{"compound": "C₆H₁₀Cl₄N₄Pd", "space_group": "#2", "system": "fixed C₆H₁₀Cl₄N₄Ni cell", "method": "HISS", "calculated min. direct gap [eV]": 4.451}
{"compound": "GaSiO₃", "space_group": "#162", "system": "shear strain of +0.75% between the [11̄00] and [0001] directions", "method": "GW (G0W0@HSE06)", "calculated min. direct gap [eV]": 7.040}
{"compound": "ordered InSe₀.₅S₀.₅", "space_group": "#187", "method": "GW (G0W0@PBE)", "calculated min. direct gap [eV]": 1.212}
{"compound": "CsRbNaAs", "space_group": "P63mc", "system": "at 2 GPa", "method": "DFT (r2SCAN)", "calculated min. direct gap [eV]": 0.840}
{"compound": "delafossite AgInO2", "space_group": "R-3m", "method": "M06-SX", "calculated min. direct gap [eV]": 2.942, "experiment": "smallest direct gap = 3.0 eV (3-layer polytype, powder, diffuse reflectance)"}
{"compound": "SnRb₂Br₂I₂", "space_group": "#139", "system": "fixed Rb₂GeBr₂I₂ cell", "method": "DFT (PBEsol)", "calculated min. direct gap [eV]": 0.395}
{"compound": "CaSO", "space_group": "#44", "method": "GW (G0W0@r2SCAN)", "calculated min. direct gap [eV]": 4.133}
{"compound": "SnGe₃Se₂Te₂", "space_group": "#160", "system": "under uniaxial strain of -2.25% in the [11̄00] direction", "method": "r2SCAN+rVV10", "calculated min. direct gap [eV]": 0.535}
{"compound": "wurtzite-stannite Cu2CdGeS4", "space_group": "Pmn21", "system": "-0.8% uniaxial strain along [001]", "method": "hybrid DFT (HSE06)", "calculated min. direct gap [eV]": 1.803, "strain-induced change in total energy [meV/atom]": 0.100, "σ_uniaxial (tensile > 0) [GPa]": -1.157, "experiment": "unstrained Cu2CdGeS4 (orthorhombic wurtzite-like, Pmn21): band gap = 2.05 eV (quoted from earlier experiment)"}
{"compound": "Sr2SnI6", "space_group": "R-3m", "method": "PBE0", "calculated min. direct gap [eV]": 3.455}
{"compound": "MgSiO3 post-perovskite", "space_group": "Cmcm", "method": "vdW-DF", "calculated min. direct gap [eV]": 4.501, "experiment": "MgSiO3 (enstatite, Pbca): band gap = 8.8 eV (300 K, normal-incidence specular reflectance)"}
{"compound": "C₁₄H₁₈Br₂At₂N₂", "space_group": "#2", "method": "r2SCAN0", "calculated min. direct gap [eV]": 4.276}
{"compound": "Mg₅Cd₂S₄Se₃", "space_group": "#160", "method": "DFT (r2SCAN)", "calculated min. direct gap [eV]": 2.039}
{"compound": "C9H4Cl3IO", "space_group": "P-1", "method": "r2SCAN+D3(BJ)-ATM", "calculated min. direct gap [eV]": 3.669}
{"compound": "SnAl₄SiS₂", "space_group": "#82", "method": "hybrid DFT (HSE06)", "calculated min. direct gap [eV]": 1.862, "hole eff. mass (directional harmonic avg.) [mₑ]": 0.406}
{"compound": "ZrHfSi₂O₈", "space_group": "#89", "system": "fixed HfZrTi₂O₈ cell", "method": "DFT (r2SCAN)", "calculated min. direct gap [eV]": 3.716}
{"compound": "CS₁₄", "space_group": "#166", "system": "external pressure of 1 GPa", "method": "HSE06+D3", "calculated min. direct gap [eV]": 3.605, "hole eff. mass (directional harmonic avg.) [mₑ]": 2.350}
{"compound": "zircon (ZrSiO₄)", "system": "(110) biaxial strain, ε = +2%", "method": "DFT (PBEsol)", "calculated min. direct gap [eV]": 4.873}
{"compound": "C₆H₁₂O₆Re₂S₂", "space_group": "#2", "system": "external pressure of 4 GPa", "method": "DD-PBE0", "calculated min. direct gap [eV]": 3.974}
{"compound": "aluminium niobate (AlNbO₄)", "space_group": "#13", "method": "evGW@r2SCAN", "calculated min. direct gap [eV]": 5.820}
{"compound": "C20H8Cl2Mn2O8S2", "space_group": "P-1", "method": "hybrid DFT (HSE06)", "calculated min. direct gap [eV]": 3.214}
{"compound": "cubic nitrogen dioxide", "method": "HSE06+D3(BJ)", "calculated min. direct gap [eV]": 4.373, "median optical transition energy [eV]": 7.223}
{"compound": "In2AlGa5P6As2", "space_group": "Pm", "system": "on the lattice of In2AlGa5P6Sb2", "method": "hybrid DFT (HSE06)", "calculated min. direct gap [eV]": 1.337}
{"compound": "AlGaPAs", "space_group": "#156", "system": "(0001) biaxial strain, ε = -1.5%", "method": "QSGW", "calculated min. direct gap [eV]": 2.698}